{"compound": "BaMgS2", "space_group": "Cmcm, no. 63", "method": "SevenNet-l3i5 (machine-learned potential)", "volume [Å³/atom]": 26.9}
{"compound": "AgSc2AsSe2", "space_group": "I-4m2, no. 119", "method": "MS0", "volume [Å³/atom]": 28.1}
{"compound": "Sc2SeS", "space_group": "R3m", "method": "optPBE-vdW", "volume [Å³/atom]": 19.4}
{"compound": "Pb4SnSTe4", "space_group": "R3m, no. 160", "method": "PET-OMAD-S (machine-learned potential)", "volume [Å³/atom]": 31.3}
{"compound": "MnFePt4Ni4", "space_group": "P2/m, no. 10", "method": "r2SCAN+rVV10", "remark": "not the ground state", "volume [Å³/atom]": 13.1}
{"compound": "RbIrSe2", "space_group": "R-3m, no. 166", "method": "r²SCAN", "volume [Å³/atom]": 24.2}
{"compound": "AlBNP", "space_group": "P3m1", "system": "-3% uniaxial strain along [1-100]", "method": "PBEsol", "volume [Å³/atom]": 11.2}
{"compound": "AgSn2Bi3", "space_group": "Cc, no. 9", "method": "PET-OMat-S (machine-learned potential)", "volume [Å³/atom]": 39.1}
{"compound": "AlP", "space_group": "P42/mnm, no. 136", "method": "GFN1-xTB (tight binding)", "volume [Å³/atom]": 22.5}
{"compound": "AlGaAsSb", "space_group": "Cc, no. 9", "method": "LDA", "volume [Å³/atom]": 25.0}
{"compound": "1T-PdSe2", "measured": "PdSe2 (Pbca): volume 21.20 Å³/atom (diffraction)", "method": "HSE06+D3(BJ)", "volume [Å³/atom]": 18.6}
{"compound": "Pb6S5Te", "space_group": "C2/m, no. 12", "method": "PBEsol", "volume [Å³/atom]": 27.0}
{"compound": "AgAlP2Se5S", "space_group": "P1", "method": "SevenNet-0+D3(BJ) (machine-learned potential)", "volume [Å³/atom]": 22.1}
{"compound": "BeCdGe2Bi4", "space_group": "I-4, no. 82", "method": "HSE06", "volume [Å³/atom]": 31.2}
{"compound": "WMoRuCo", "space_group": "Pmm2", "method": "MACE-MPA-0 (machine-learned potential)", "volume [Å³/atom]": 14.0}
{"compound": "NbCo2Cu", "space_group": "Fm-3m, no. 225", "method": "AM05", "volume [Å³/atom]": 12.0}